Calculated properties

Formula	Space group	Case	Theory	Remark	Result	experiment
HgCdSeTe	R3m, rhombohedral	-	SevenNet-0 (machine-learned potential)	-	formation energy -0.36 eV atom⁻¹	-
AlIn3PSb3	R3m	-	PBEsol	-	mean atomic volume 30.6 Å³/atom	-
GaGeSiO6	P2	+0.75% biaxial strain in the (010) plane	MACE-MPA-0 (machine-learned potential)	-	mean atomic volume 16.7 Å³/atom	-
BiYSbO4Br	I4/mmm, tetragonal	+0.75% biaxial strain in the (001) plane	HSE06@PBE	-	calculated direct band gap 2.525 eV	-
CoRuSi4	R-3m, rhombohedral	-	PET-OMat-S (machine-learned potential)	-	mean atomic volume 14.0 Å³/atom	-
V2CuS4	Fd-3m, cubic	at 6 GPa	PET-OMat-S (machine-learned potential)	-	mean atomic volume 16.1 Å³/atom	-
ZnCu2MgO4	Pmmm, orthorhombic	-	PBE	-	density of states within about 0.2 eV of the Fermi energy 0.370 states/eV per atom	-
In3Sc4N7	C2/m, monoclinic	-2% uniaxial strain along [010]	PBE	-	conduction-band effective mass 0.92 m0	-
WS2	P63/mmc, hexagonal	+2% biaxial strain in the (0001) plane	LDA	without LO-TO splitting	top zone-centre optical mode 434 cm^-1	WS2 (P63/mmc): highest zone-centre phonon 438 cm⁻¹ (at 300 K, by infrared reflectance, on a pressed pellet)
Mg5S3Se2	R3m, rhombohedral	-	r²SCAN+rVV10	-	conduction-band effective mass 0.25 m0	-
LiCs2SbBr6	Amm2, orthorhombic	-	PET-MAD-S 1.6 (machine-learned potential)	-	mean atomic volume 35.7 Å³/atom	-
312 MAX phase Ti3C2Ge	-	+0.75% biaxial strain in the (0001) plane	MACE-MPA-0 (machine-learned potential)	-	minimum optical phonon frequency ω_min at the Γ point (imaginary modes negative) 76.00 cm^-1	-
AuCuNiSn	Pmn21	-	PBE	-	distance from Au to its farthest first-shell neighbor 2.966 Å	-
NaS	Pm-3m, cubic	-	revPBE	doubtful: it includes the strain energy of another functional's geometry	formation energy -0.40 eV atom⁻¹	Na2S2 (P-62m): formation enthalpy -397 kJ/mol (298 K)
MoZrHf2C4	C2/m, monoclinic	-	PBE	-	mean atomic volume 12.0 Å³/atom	-
TiS2	P-3m1, trigonal	-	r²SCAN+rVV10	-	minimum optical phonon frequency ω_min at the Γ point (imaginary modes negative) 148.3 cm^-1	-
layered CoLiO2	R-3m, rhombohedral	-	r²SCAN	-	mean atomic volume 7.9 Å³/atom	volume 8.04 Å³/atom (298 K, diffraction)
cubic antiperovskite K3OCl	-	-	PBEsol+D3(BJ)	doubtful	mean electronic dielectric constant ε∞ 2.812; directionally averaged long-wavelength refractive index 1.677	-
ZrHfSiGe	Pm, monoclinic	+2% biaxial strain in the (001) plane	r²SCAN	-	lattice parameter a 5.426 Å; b lattice parameter 3.859 Å; cell parameter along the c axis 7.455 Å; ρ_calc 8.455 g/cm^3; mean nearest-neighbour (NN) spacing 2.647 Å; minimum first-shell distance around Zr 2.740 Å	-
AlInMgO4	R3m, rhombohedral	+2% uniaxial strain along [1-100], other dimensions held	PBEsol	-	ΔE vs. the undeformed cell 3.468 meV/atom; uniaxial stress σ (positive in tension) 4.887 GPa	-
SnCsClI2	Pmmm, orthorhombic	+1% biaxial strain in the (001) plane, other dimensions held	PBE	-	calculated band gap Eg 1.62 eV	-
MoCr2O9	P4/mmm, tetragonal	-	LDA	doubtful	density of states within about 0.4 eV of the Fermi energy 0.468 states/eV per atom; spin polarization P close to the Fermi level -9.46 %	-
GaInSc2Se6	R3, rhombohedral	-	LDA	doubtful: the gap is so narrow that the bands may be inverted	conduction-band effective mass 0.39 m0	-
calcio-olivine (Ca2SiO4)	-	-	HSE06@PBE	-	calculated band gap Eg 5.97 eV	-